DFT results

r²SCAN with the coupling to phonons run on tetragonal Cu5CdSn2Te4Se4 in No. 111 finished: Sommerfeld coefficient γ in r2SCAN = 13.36 mJ/(mol K²)
Boltzmann equation in PET-MAD, on a structure that the potential relaxed and DFT didn't run on NaAlGe2Si in P3m1, temperature: 300 finished: mean lattice thermal conductivity at 300 K by the Boltzmann equation in a learned potential = 3.61 W/(m K), lattice thermal conductivity in its best direction at 300 K by the Boltzmann equation in a learned potential = 4.74 W/(m K), lattice thermal conductivity in its worst direction at 300 K by the Boltzmann equation in a learned potential = 1.36 W/(m K), ratio of the best direction's lattice thermal conductivity to the worst's at 300 K by the Boltzmann equation in a learned potential = 3.48, mean lattice thermal conductivity with one isotope of each element at 300 K by the Boltzmann equation in a learned potential = 3.69 W/(m K), mean width of the phonons, as a share of their frequency, at 300 K by the Boltzmann equation in a learned potential = 2.31 %
r²SCAN run on rhombohedral PaBi in No. 166 finished: volume = 32.2 Å³/atom
r²SCAN+rVV10 with independent particles and HSE06's gap, at long wavelengths run on Cs8Cd9Te15 in Cm, gap: HSE06, wavelength: 589, thickness: 500 finished: long-wave refractive index by independent particles = 2.45, long-wave birefringence by independent particles = 0.203
r²SCAN run on hexagonal CaGeSi in No. 187 finished: ratio of the second-greatest to the greatest of the three principal plasma energies = 1, share of sunlight that a flat surface absorbs = 33 %, transmittance of daylight through a film 10 nm thick = 37 %, plasmonic quality −ε1/ε2 at 555 nm = 1.06, reflectance at 555 nm = 57 %, contrast of the reflectance between polarisations at 555 nm = 57 points
r²SCAN+rVV10 run on orthorhombic MgAl2SiN4 in No. 62 finished: lattice thermal conductivity in its best direction at 300 K by the Boltzmann equation in r2SCAN = 53.81 W/(m K)
r²SCAN+rVV10 run on (010) monoclinic ordered K0.5Na0.5Cu3S2 surface in No. 8 finished: surface energy = 0.68 J/m2
r²SCAN run on Ti4O3N in Pm-3m finished: least plasma energy over polarisations = 6.51 eV, ratio of the second-greatest to the greatest of the three principal plasma energies = 1, share of sunlight that a flat surface absorbs = 17 %, transmittance of daylight through a film 10 nm thick = 40 %, plasmonic quality −ε1/ε2 at 633 nm = 1.93, reflectance at 633 nm = 82 %
r²SCANh run on monoclinic Zn2Ti3O8 in No. 12 finished: magnetic moment = 0.00 μB/atom
r²SCAN+U, at 300 K with vibrations run on rhombohedral AlTi(BO3)2 in No. 148 finished: volume at 300 K with vibrations by r2SCAN+U = 8.78 Å³ per atom
AMSET without the carriers' screening of phonons (r²SCAN's bands fitted to HSE06's, with spin-orbit coupling) run on stannite Cu2CdSiTe4 in I-42m finished: Seebeck coefficient with 10¹⁹ electrons per cm³ at 600 K by AMSET = -286 μV/K, rate at which polar phonons scatter electrons in the pure crystal at 600 K = 31.6 per ps
r²SCAN run on monoclinic SrSnO2 in No. 15 finished: density = 5.80 g/cm³, energy above competing phases = 145 meV/atom, cohesive energy = 4.85 eV/atom
r²SCAN run on Pd3CuH4 in Pbam, (201) surface finished: surface energy = 0.59 J/m2
GGA-PBEsol run on cubic Ta3Be2GaC in No. 227 finished: shear modulus = 148 GPa, Young's modulus = 358 GPa
r²SCAN+rVV10 run on enargite-type copper(I) tetrathiophosphate finished: volume = 16.9 Å³/atom [experiment: volume = 17.52 Å³/atom (diffraction)]
r²SCAN run on monoclinic LiErMgWN4 in No. 7 finished: density = 6.81 g/cm³, energy above competing phases = 19 meV/atom
r²SCAN run on orthorhombic WSi2 (tungsten silicide) in No. 21 finished: bulk modulus = 236 GPa [experiment: WSi2 (I4/mmm): bulk modulus = 222 GPa]
r²SCAN+rVV10 run on Li2IrSb in F-43m finished: width of the clear window above the lowest plasmon = 0.00 eV, width of the hyperbolic range of photon energy = 0.00 eV, chroma C* = 12, lightness L* = 74, redness a* = 1, yellowness b* = -12
r²SCAN+U run on monoclinic NaFePO4 (sodium iron(II) phosphate) in No. 14 finished: density = 2.90 g/cm³, energy above competing phases = 40 meV/atom [experiment: NaFePO4 (marićite, Pnma): density = 3.64 g/cm³ (calculated from X-ray cell)]
r²SCAN run on tetragonal Ca8MnGe in No. 129 finished: largest atomic moment = 3.84 μB, magnetisation = 0.00 T, size of the spin polarisation at Fermi level = 0.00 %, lead of parallel spins over the best other order = -404 meV per magnetic atom
Boltzmann equation in r²SCAN+U run on monoclinic NaCuO2 (sodium cuprate(III)) in No. 12, temperature: 300 finished: mean lattice thermal conductivity at 300 K by the Boltzmann equation in r2SCAN+U = 19.00 W/(m K), lattice thermal conductivity in r2SCAN+U at 300 K in the worst direction = 5.61 W/(m K), ratio of the lattice thermal conductivity in r2SCAN+U at 300 K in the best direction to that in the worst = 7.4, mean width of the phonons, as a share of their frequency, in r2SCAN+U at 300 K = 1.8 %, share of the lattice thermal conductivity that is tunnelling between modes at 300 K by the Boltzmann equation in r2SCAN+U = 1.17 %
r²SCAN run on triclinic ordered CsBa0.25Sr0.75AsO3 in No. 1 finished: electronic permittivity by r2SCAN = 3.01
r²SCAN+rVV10 run on monoclinic (B3P4H16)(BF4) in No. 8 finished: formation energy = -0.70 eV/atom
HSE run on orthorhombic RhIr2 in No. 71 finished: density = 19.56 g/cm³, energy above competing phases = -1 meV/atom